{"compound": "LaCuGa3", "space_group": "I-4m2", "method": "PBE+D3", "volume [Å³/atom]": 19.0, "measured": "LaCuGa3 (I4mm): volume 19.17 Å³/atom (293 K, diffraction)"}
{"compound": "fcc Cu", "method": "PBE+D3(BJ)", "volume [Å³/atom]": 11.4, "measured": "volume 11.60 Å³/atom (diffraction)"}
{"compound": "ZnSn₂MgO₄", "space_group": "P4mm", "method": "LDA", "computed band-gap energy [eV]": 1.27}
{"compound": "TlBPAs", "space_group": "R3m", "method": "PBEsol", "remark": "without LO-TO splitting", "highest-frequency Γ mode without LO–TO splitting [1/cm]": 706}
{"compound": "ZnAu", "space_group": "P6₃/mmc", "system": "in the AuSn lattice", "method": "PBEsol", "average distance from each atom to its closest neighbor [Å]": 2.818, "mean distance between the zinc site and the 6 closest atoms [Å]": 2.859}
{"compound": "2H-WTe₂", "method": "r2SCAN+rVV10+SOC", "volume [Å³/atom]": 25.7}
{"compound": "AgAlSSe", "space_group": "Cc", "method": "PBE", "hole effective mass (harmonic mean over directions) [m0]": 0.504}
{"compound": "Pd8In3Sn", "space_group": "P-6m2", "method": "MACE-MPA-0 (machine-learned potential)", "volume [Å³/atom]": 17.3}
{"compound": "Ta2Nb3MoC6", "space_group": "P3m1", "method": "PET-OMat-S (machine-learned potential)", "B_0 [GPa]": 300}
{"compound": "TaRuN2", "space_group": "P-6m2", "method": "LDA", "remark": "doubtful: it includes the strain energy of another functional's geometry", "formation energy [eV/atom]": -0.38}
{"compound": "CuAu-I-type Ga₂AsSb", "method": "LDA", "volume [Å³/atom]": 24.9}
{"compound": "L10 FeNi", "space_group": "P4/mmm", "system": "under 5 GPa pressure", "method": "PW91", "total magnetic moment per atom [μ_B/atom]": 1.64, "measured": "Fe0.5Ni0.5 (alloy, Fm-3m) at ambient pressure: saturation moment per atom 1.65 μB (magnetisation)"}
{"compound": "α-MoB2", "space_group": "P6/mmm", "method": "PBEsol", "density ρ [g cm⁻³]": 7.532, "average distance from each atom to its closest neighbor [Å]": 1.960, "lattice parameter a [Å]": 3.019, "unit-cell parameter c [Å]": 3.284, "mean distance between the molybdenum site and the 12 closest atoms [Å]": 2.395, "measured": "density 7.8 g/cm³ (hexagonal), a = 3.05, c = 3.113 Å (AlB2 type)"}
{"compound": "TaAl₂SbO₈", "space_group": "Cm", "method": "PET-OMat-S (machine-learned potential)", "remark": "without LO-TO splitting", "highest-frequency Γ mode without LO–TO splitting [1/cm]": 932}
{"compound": "YNbO4", "space_group": "P2/c", "system": "+2% biaxial strain in the (010) plane, other dimensions held", "method": "LDA", "computed lowest direct band-gap energy E_dir [eV]": 3.665, "measured": "unstrained YNbO4 (C2/c): optical gap 4.3 eV (luminescence excitation spectrum)"}
{"compound": "ScAlO3", "space_group": "Cm", "system": "-2.4% uniaxial strain along [100], other dimensions held", "method": "r2SCAN", "average distance from each atom to its closest neighbor [Å]": 1.879, "minimum first-shell coordination distance d_min of Al [Å]": 1.777, "first-shell Al bond distance (max.) [Å]": 2.021}
{"compound": "Pt₃Pd", "space_group": "R-3m", "method": "PW91", "mean density of states in a window of roughly ±0.2 eV centred on E_F [states/eV per atom]": 1.781, "average electron speed at the Fermi level [10⁵ m/s]": 3.712}
{"compound": "Cd₂SeTe", "space_group": "R3m", "method": "HSE06@PBE", "computed band-gap energy [eV]": 0.86}
{"compound": "Te", "space_group": "Pm-3m", "system": "ε_biax = -3.6% in the (001) plane", "method": "r2SCAN+D3(BJ)", "remark": "doubtful", "D(E_F) [states/eV per atom]": 0.543, "average electron speed at the Fermi level [10⁵ m/s]": 15.45}
{"compound": "BiAuCl₄", "space_group": "C2/m", "method": "PET-OMat-S+D3(BJ) (machine-learned potential)", "remark": "without LO-TO splitting", "highest-frequency Γ mode without LO–TO splitting [1/cm]": 241}
{"compound": "ZnGeN₂", "space_group": "P2₁/c", "method": "PBE", "formation energy [eV/atom]": -0.09}
{"compound": "SnCdLa₂", "space_group": "Amm2", "method": "WC", "mean density of states in a window of roughly ±0.2 eV centred on E_F [states/eV per atom]": 1.330, "average electron speed at the Fermi level [10⁵ m/s]": 1.820}
{"compound": "CaMn2O3", "space_group": "Cmmm", "system": "on the lattice of SrMn2O3", "method": "PBE", "average distance from each atom to its closest neighbor [Å]": 2.073, "mean distance between the calcium site and the 8 closest atoms [Å]": 2.666}
{"compound": "Al2AsSb", "space_group": "P3m1", "method": "PBE+D3(BJ)", "volume [Å³/atom]": 25.8}